First-principles data

* LaAgOS (P3m1), (0001)-plane biaxial strain: +0.8%: DFT-PBE frequency of the lowest Γ-point optical mode (negative values denote imaginary frequencies) 20.95 cm^-1
* beta-Si3N4 (P63/m), +3.6% uniaxial strain along [11-20]: DFT-PBEsol computed bandgap 4.2 eV [experimental value: unstrained Si3N4 (amorphous): band gap = 5.0 eV (approximate value)]
* LaYO3 (P3m1): GW (G0W0 from PBE) computed smallest valence-to-conduction band gap at the same k-point 6.038 eV
* K6CdTe4 (P63mc): PET-MAD-S 1.6 (machine-learned potential) formation energy -1.2 eV/atom
* Rb2NiF6 (Fm-3m): MACE-MPA-0 (machine-learned potential) average volume per atom 18 Å3/atom [experimental value: volume = 16.83 Å³/atom (diffraction)]
* Pb2SbPO6 (Fm-3m): MACE-MPA-0 (machine-learned potential) frequency of the lowest Γ-point optical mode (negative values denote imaginary frequencies) -131.4 cm^-1
* NaLiTa2S6 (R32), under 15 GPa: PET-OMAD-S+D3(BJ) (machine-learned potential) average volume per atom 17 Å3/atom
* TiMoSe2Te2 (P-6m2), (0001)-plane biaxial strain: +0.8%: PBE+D3(BJ) average volume per atom 23 Å3/atom
* NbSi3C2Ge2 (Cm): GFN1-xTB (tight binding) N(E) within ~0.2 eV of EF 0.803 states/eV per atom, VRH shear modulus G 38.33 GPa, Hill Young's modulus EH 101.2 GPa, νH 0.321, longitudinal sound velocity vl (polycrystalline) 5.568 km/s, aggregate shear-wave velocity VS 2.861 km/s
* AlB2 (P6/mmm), (0001)-plane biaxial strain: -1.5%: DFT-PBEsol frequency of the lowest Γ-point optical mode (negative values denote imaginary frequencies) 320.0 cm^-1
* Sr2AsH (P4/mmm): DFT-PBE lattice parameter a 5.096 angstrom, c-axis length 4.116 angstrom, mass density 3.902 g/cm^3, mean distance to the closest neighbouring atom 2.730 angstrom
* GaB2Al3P6 (P31m): PET-OMat-S (machine-learned potential) formation energy -0.3 eV/atom
* CSi3 (R3m): DFT (LDA) electronic DOS g(EF) 0.206 states/eV per atom, Fermi-surface average of vF 8.049 10⁵ m/s
* SnGe3Se3Te (Pm): rev-vdW-DF2 formation energy -0.2 eV/atom
* Al4PAs2Sb (I-42m): DFT (r2SCAN) average volume per atom 24 Å3/atom
* InCuH2O2 (P-4m2), at 6 GPa: PBE+D3(BJ) average volume per atom 10 Å3/atom
* CdCuO2 (P21/m): rSCAN N(E) within ~0.2 eV of EF 0.181 states/eV per atom
* ScAl3N4 (Cm): DFT-PBEsol avg. NN distance at the Sc site (4 neighbors) 2.038 angstrom
* zinc-blende NbN (F-43m): DFT-PBE N(E) within ~0.2 eV of EF 0.655 states/eV per atom, Fermi-surface average of vF 3.830 10⁵ m/s
* SrCaCu2Se4 (P4/mmm), (100)-plane biaxial strain: -2.25%: DFT (LDA) N(E) within ~0.2 eV of EF 0.336 states/eV per atom
* VReSe4, 2D sheet: GLLB-SC (remark: doubtful) hole eff. mass (directional harmonic avg.) 1.459 m₀
* MnFeNi2 (Imm2), (001)-plane biaxial strain: +0.5%: MEAM (force field) average volume per atom 12 Å3/atom
* AuScSe2 (P3m1): DFT-PBEsol formation energy -0.9 eV/atom
* TiSiO4 (Cmmm): PET-OMat-S (machine-learned potential) average volume per atom 9 Å3/atom